{"formula": "tetragonal carbon diselenide", "sg": "P42/mnm", "case": "under 4.5 GPa", "xc": "B3LYP", "calculated bandgap energy [eV]": 2.34}
{"formula": "Fe3GaN", "sg": "Cmcm", "xc": "DFT-HSE06", "calculated bandgap energy [eV]": 0.00}
{"formula": "orthorhombic indium monosulfide", "xc": "DD-RSH-CAM", "calculated bandgap energy [eV]": 1.56, "measured": "band gap 2.07 eV (β, orthorhombic, indirect)"}
{"formula": "LuV2", "sg": "P6/mmm", "xc": "PBEsol+U", "calculated bandgap energy [eV]": 0.00}
{"formula": "rhombohedral V2TaN3", "sg": "R32", "xc": "DFT (LDA)", "calculated bandgap energy [eV]": 0.00}
{"formula": "orthorhombic Ag3PSe4", "sg": "Pmn21", "xc": "PBEsol0", "calculated bandgap energy [eV]": 2.02}
{"formula": "orthorhombic V2CrCN2", "sg": "Fmmm", "case": "+0.5% isotropic strain within the (001) plane", "xc": "DFT-r2SCAN", "remark": "doubtful", "calculated bandgap energy [eV]": 0.00}
{"formula": "monoclinic CuZnGa2In2O8", "sg": "Pm", "case": "+2% strain along the [010] axis, no transverse cell relaxation", "xc": "DFT-PBEsol", "calculated bandgap energy [eV]": 0.00}
{"formula": "Tl2LiAgBr2Cl2", "sg": "Pmm2", "xc": "DFT-HSE06", "calculated bandgap energy [eV]": 2.78}
{"formula": "rhombohedral sodium trichloride", "sg": "R-3m", "xc": "DFT-HSE06", "calculated bandgap energy [eV]": 3.67}
{"formula": "orthorhombic Al4NP2As", "sg": "Pmm2", "xc": "DFT-r2SCAN", "calculated bandgap energy [eV]": 0.00}
{"formula": "spinel zinc gallate", "case": "+1.6% strain along the [001] axis, no transverse cell relaxation", "xc": "DFT-r2SCAN", "calculated bandgap energy [eV]": 3.05}
{"formula": "tetragonal InSc5Te4", "sg": "I4/m", "case": "under 0.5 GPa", "xc": "DFT-r2SCAN", "calculated bandgap energy [eV]": 0.00}
{"formula": "hexagonal Mo2TiZrS8", "sg": "P-6m2", "xc": "HSE06+D3(BJ)", "calculated bandgap energy [eV]": 0.00}
{"formula": "orthorhombic lithium hydrogen selenide", "sg": "Pmc21", "xc": "HSE06@PBE", "calculated bandgap energy [eV]": 3.58}
{"formula": "tetragonal CuZn5", "sg": "P4/mmm", "xc": "TM", "calculated bandgap energy [eV]": 0.00}
{"formula": "monoclinic In2Co2Y3La", "sg": "Cm", "case": "(001)-plane biaxial strain: +2%, cell clamped out of plane", "xc": "DFT-PBEsol", "calculated bandgap energy [eV]": 0.00}
{"formula": "tetragonal In6NiCo", "sg": "P4/mmm", "xc": "DFT-HSE06", "calculated bandgap energy [eV]": 0.00}
{"formula": "tetragonal AgLa5Se8", "sg": "I-4", "xc": "vdW-DF2", "calculated bandgap energy [eV]": 1.52}
{"formula": "tetragonal RhV", "sg": "P4/mmm", "case": "under 3 GPa", "xc": "DFT-HSE06", "calculated bandgap energy [eV]": 0.00}
{"formula": "HfTeSe4", "sg": "C2/m", "xc": "r²SCAN+D3(BJ)", "calculated bandgap energy [eV]": 0.79}
{"formula": "tetragonal GaAuS2", "sg": "I-42d", "xc": "DFT-HSE06", "calculated bandgap energy [eV]": 1.05}
{"formula": "B-tantalum pentoxide", "sg": "C2/c", "xc": "GW (G0W0@HSE06)", "calculated bandgap energy [eV]": 5.02, "measured": "Ta2O5 (Amm2): band gap 4.0 eV (powder, diffuse reflectance)"}
{"formula": "FeCo3Ni4", "sg": "Immm", "case": "on the lattice of FePt3Ni4", "xc": "PBEsol+DMFT", "calculated bandgap energy [eV]": 0.00}
{"formula": "trigonal Sn3V2Se10", "sg": "P-3m1", "xc": "r²SCAN+D3(BJ)", "calculated bandgap energy [eV]": 0.00}
{"formula": "monoclinic Ag5Au", "sg": "C2/m", "case": "under 16 GPa", "xc": "DFT-HSE06", "calculated bandgap energy [eV]": 0.00}
{"formula": "cubic Pd3Ir", "sg": "Pm-3m", "xc": "HSE12", "calculated bandgap energy [eV]": 0.00}
{"formula": "Hf4ZrS10", "sg": "C2/m", "xc": "rev-vdW-DF2", "calculated bandgap energy [eV]": 0.84}
{"formula": "orthorhombic ordered Cs0.75Na0.25Te", "sg": "Immm", "case": "uniaxial [001] strain of -1.6%", "xc": "B1WC", "calculated bandgap energy [eV]": 1.18}
{"formula": "rhombohedral Al2Zn3S5Se", "sg": "R3", "case": "+2% isotropic strain within the (0001) plane", "xc": "revPBE0", "calculated bandgap energy [eV]": 3.98}
{"formula": "tetragonal LaLiO2", "sg": "P4/nmm", "xc": "mBEEF", "calculated bandgap energy [eV]": 2.11}
{"formula": "orthorhombic sulfur dioxide", "sg": "Aea2", "case": "uniaxial [010] strain of +1%", "xc": "rev-vdW-DF2", "calculated bandgap energy [eV]": 2.54}